First-principles data

TiZr2Al (I4/mmm, tetragonal); rev-vdW-DF2; volume: 19 Å³/atom
Mg3CdTeS3 (R3m, rhombohedral); GGA-PBEsol; volume: 25 Å³/atom
ZrPtNi4 (F-43m, cubic), under an applied pressure of 5 GPa; HSE03; volume: 12 Å³/atom
InGa3P3As (R3m, rhombohedral); GGA-PBEsol; volume: 22 Å³/atom
ScBN2 (P2/m, monoclinic); r²SCAN; volume: 10 Å³/atom
Pb5SeTe4 (C2/m, monoclinic), biaxially strained by +3% in the (010) plane; r²SCAN; volume: 35 Å³/atom
Ga2AlN3 (P3m1, trigonal), uniaxial [0001] strain of +3%; r²SCAN; volume: 11 Å³/atom
WPt2Cu (P4/mmm, tetragonal), biaxially strained by +0.75% in the (100) plane; rev-vdW-DF2; volume: 15 Å³/atom
O1-NiO2 (P-3m1, trigonal), uniaxial [1-100] strain of -1.6%; vdW-DF2 (remark: doubtful: it relaxed to a cell whose proportions differ from the given one's by over 8%); volume: 11 Å³/atom
SnSSe (I4_1md, tetragonal), uniaxial [110] strain of +1.5%; r²SCAN; volume: 26 Å³/atom
PbSi3CGe3 (Pmm2, orthorhombic); LAK; volume: 21 Å³/atom
ZrGa2 (Cmcm, orthorhombic); GGA-PBEsol; volume: 18 Å³/atom; vs observed: ZrGa2 (Cmmm): volume 17.69 Å³/atom (diffraction)